Calculated properties

With PBE, we obtain for a (001) thin film of In (~9 Å thick, outermost In replaced by Al) (remark: doubtful) a work function Φ of 3.94 eV.
Calculations on Na₈SSe₃ (space group Pm3̄m) with r²SCAN (remark: doubtful: it includes the strain energy of another functional's geometry) yield a ΔHf of -1.26 eV atom⁻¹.
With PBEsol, we obtain for the (101̄0) surface of wurtzite SeZn (thickness t = 10.3 Å) an ionization potential of 5.66 eV. Measurements on SeZn (F-43m) find an ionisation energy of 6.82 eV (vacuum-cleaved surface).
Calculations on Cd₁₈Se₁₇Te (space group R3m) with r²SCAN yield a cell length a of 13.07 Å and a unit-cell parameter c of 21.32 Å.
With r²SCAN, we obtain for the (010) surface of GeSiTi (space group P2₁/c) (thickness t = 9.8 Å) (remark: doubtful: it includes the strain energy of another functional's geometry) a surface energy σ of 1.87 J/m^2.
With HSE06@PBE, we obtain for the (110) surface of AlSb (space group F-43m) (13.1 Å film) an electron affinity of 3.97 eV. Experiment gives it an electron affinity of 3.6 eV ((110) face, photoelectric threshold minus the band gap).
Calculations on B substituting for Ge in Ge (space group Ia-3) (1 in 32) with GFN1-xTB (tight binding) yield a N(E) within ~0.4 eV of EF of 0.199 states/eV per atom.
Calculations on a (110) thin film of Hg₂K (~11 Å thick, outermost Hg replaced by Zn) with PBEsol yield a mean nearest-neighbour (NN) spacing of 3.030 Å, a height difference Δz between the highest and lowest atoms of 9.236 Å and a nearest-neighbor distance between a substituted site and the rest of the film of 2.687 Å.